DFT results

crystal & symmetry & system & functional & computed band gap [eV] & lab value \\
\hline
delafossite PdCoO2 & R-3m & +2.4% biaxial strain in the (0001) plane, other dimensions held & DFT-HSE06 & 0.0 & unstrained PdCoO2 (R-3m): band gap = 0 eV (a metal, no gap) \\
AsBaISr & R3m, No. 160 & -1.6% isotropic strain within the (112̄0) plane & DFT-PBEsol & 1.1 & - \\
sodium lithium cobalt oxide NaLiCo₂O₄ & R3̄m, No. 166 & 2/2 superlattice & DFT-HSE06 & 4.1 & - \\
BaSrGa4O8 & P-31m & - & evGW@r²SCAN & 5.8 & - \\
intermetallic TaRuZnNi & Pmmm, No. 47 & - & DFT-PBEsol & 0.0 & - \\
intermetallic SrMgZn₅ & I4̄m2, No. 119 & with the lattice vectors of SrMgAu₅ & DFT (LDA) & 0.0 & - \\
zirconium selenide ZrSe₂ & R3̄m, No. 166 & - & sX-LDA & 0.6 & ZrSe2 (1T, P-3m1): band gap = 1.1 eV \\
cadmium zinc selenide CdZn₃Se₄ & R3m, No. 160 & +1.2% isotropic strain within the (112̄0) plane & GW (G0W0 from r²SCAN) & 1.9 & CdZn3Se4 (alloy, F-43m): band gap = 2.46 eV (film, 15 K, photoluminescence) \\
barium hafnium selenide Ba₂HfSe₄ & I4/mmm, No. 139 & - & HSE12 & 1.4 & - \\
chalcopyrite-ordered AsGa₂Sb & - & - & DFT-HSE06 & 0.9 & GaAs0.5Sb0.5 (alloy, F-43m): band gap = 0.81 eV \\
yttrium vanadium oxide YVO₄ & I4₁/amd, No. 141 & +1.5% uniaxial strain parallel to [001] & HSEsol & 4.3 & unstrained YVO4 (I41/amd): band gap = 3.78 eV (optical absorption) \\
As₄Ga₄MgSe & R3m, No. 160 & with the lattice vectors of MgAl₄As₄Se & vdW-DF3-opt2 & 0.2 & - \\